Simulation summary

## ordered Sb<sub>2</sub>S<sub>0.5</sub>Se<sub>0.5</sub>Te<sub>2</sub>, 2D sheet
r2SCAN meta-GGA results
electron effective mass m*: 0.14 m_e

## ordered Ta<sub>0.5</sub>Nb<sub>0.5</sub>Sn<sub>2</sub> (No. 97), +1.5% biaxial strain in the (110) plane
GGA-PBEsol results
theoretical bandgap energy: 0.00 eV

## LiLuS2 (R-3m)
PET-OMat-S (machine-learned potential) results
cell volume per atom: 19.5 A^3/atom

## Co<sub>3</sub>Pt<sub>2</sub>PdNi<sub>2</sub> intermetallic (No. 47), +2.4% uniaxial strain along [001], other dimensions held
r2SCAN meta-GGA results
N(E) within ~0.2 eV of E<sub>F</sub>: 0.810 states/eV per atom
spin polarization around the Fermi energy: -64.39 %
largest atomic spin magnetic moment: 2.169 Bohr magnetons
energy relative to the unstrained structure: 5.987 meV atom⁻¹
σ (uniaxial, tension positive): 6.433 GPa

## Hf<sub>4</sub>Si<sub>2</sub>AsS (No. 187)
GGA-PBEsol results
N(E) within ~0.2 eV of E<sub>F</sub>: 0.338 states/eV per atom

## Co6TiSi4 (P-6m2)
MS2 results
theoretical bandgap energy: 0.00 eV

## C<sub>2</sub>N<sub>2</sub>Te<sub>3</sub> (No. 62)
r²SCAN+rVV10 results
theoretical bandgap energy: 1.69 eV

## HfSnS<sub>2</sub>Te<sub>2</sub> (No. 74), +1.2% biaxial strain in the (001) plane
r2SCAN meta-GGA results
unit cell dimension a: 7.942 Å
b: 8.176 Å
lattice parameter c: 10.50 Å
calculated density: 6.005 g/cc
average distance from each atom to its closest neighbor: 2.661 Å
minimum first-shell coordination distance d<sub>min</sub> of Te: 2.895 Å

## CuAgSbO3 (Pc)
r2SCAN meta-GGA results
Hill shear modulus: 23.54 GPa
E<sub>VRH</sub>: 64.43 GPa
ν (Hill average): 0.368
longitudinal wave velocity of the polycrystalline aggregate: 4.014 km s⁻¹
S-wave velocity of the polycrystalline material: 1.832 km s⁻¹

## Mg<sub>2</sub>ZrGeN<sub>4</sub> (No. 10)
PET-OMat-S (machine-learned potential) results
remark: without LO-TO splitting
highest optical phonon frequency at Γ: 674 cm^-1

## BWO (Bi<sub>2</sub>WO<sub>6</sub>) (No. 41), -3% biaxial strain in the (001) plane
HSE06 hybrid DFT results
cell volume per atom: 13.4 A^3/atom
experiment: unstrained Bi2WO6 (Pca21): volume 13.55 Å³/atom (diffraction)

## Pu<sub>3</sub>Sn intermetallic (No. 99)
r2SCAN meta-GGA results
E<sub>f</sub>: -0.58 eV/atom

## Ca3Sc3Sn2TaO14 (P321)
HSE06 hybrid DFT results
unit cell dimension a: 8.394 Å
lattice parameter c: 5.301 Å
calculated density: 4.607 g/cc
average distance from each atom to its closest neighbor: 2.019 Å
minimum first-shell coordination distance d<sub>min</sub> of O: 1.924 Å
distance from O to its farthest first-shell neighbor: 2.038 Å

## COS (R3m), +2% biaxial strain in the (10-10) plane, other dimensions held
DFT-LDA results
electron effective mass m*: 1.32 m_e

## vanadium tin oxide (VSnO<sub>4</sub>) (No. 109), spins up-up-down-down
GGA-PBEsol results
net magnetic moment μ: 0.00 Bohr magnetons per atom

## Ta<sub>2</sub>Nb<sub>3</sub>Hg intermetallic (No. 65)
MACE-MPA-0 (machine-learned potential) results
compression modulus: 178 GPa